Within DFT-PBEsol, GeSi4C [Imm2, orthorhombic] (remark: doubtful) is found to have a density of states within about 0.2 eV of the Fermi level of 0.079 states/eV per atom.
LuScPt2Bi2 [R3m, rhombohedral] was studied in DFT-PBE, where its shear modulus (Hill average) equals 40.47 GPa, its Young's modulus (Hill average) equals 106.3 GPa, its elastic constant C11 equals 150.2 GPa, its elastic constant C12 equals 68.02 GPa, its elastic constant C13 equals 66.03 GPa and its elastic constant C33 equals 152.6 GPa.
Within DFT-PBE, Al substituting for Hg (site 2 of 3) in HgZnS2 [Cm] (11.1% Al) is found to have a lattice constant a of 13.39 Å, a lattice constant b of 4.008 Å, a lattice constant c of 11.47 Å, a mean distance from the doped site to its 4 nearest neighbours of 2.300 Å and a change in volume per atom of -0.720 %.
Within SevenNet-l3i5 (machine-learned potential), AuInO2(10-10) surface [R-3m, rhombohedral] (t_film = 4.8 Å) is found to have a surface energy of 1.10 J/m².
Within DFT-PBE, PtFe [R-3m, rhombohedral] is found to have a volume of 14.1 Å³ per atom. Measurements on PtFe (P4/mmm) find a volume of 13.80 Å³/atom (diffraction).
Within r2SCAN+rVV10, a neutral Te vacancy in Mo2S3Te [P3m1] (24-atom cell, from the pure elements) is found to have a formation energy of 1.56 eV.
Within r2SCAN+SOC, HfNbCN [R3m] is found to have a density of states within about 0.4 eV of the Fermi level of 0.309 states/eV per atom.
ScZr3Si4(100) surface [Imm2, orthorhombic] (t_film = 3.8 Å) was studied in DFT (LDA), where its work function equals 3.68 eV.
H(i)⁰ in ordered Hf0.75Zr0.25O2 [I-42m, tetragonal] (24-atom cell, chemical potentials of the pure elements) was studied in RPBE (remark: doubtful: it includes the strain energy of another functional's geometry), where its formation energy equals 3.03 eV.
A sheet of Al2TeSe was studied in DFT-PBEsol, where its calculated widest gap near the Fermi level equals 1.481 eV and its calculated gap between filled and empty levels equals 1.481 eV.
The (100) surface of ZrCoH3 [Cmcm] (7.1 Å film) was studied in DFT-PBE, where its work function equals 3.72 eV.
Within DFT-PBEsol, V(Si)⁰ (site 1 of 2) in HfZrSi2O8 [I-4m2, tetragonal] (supercell of 36 atoms) is found to have a net spin moment of the cell of 3.999 μB and a largest spin moment on one atom of 0.706 μB.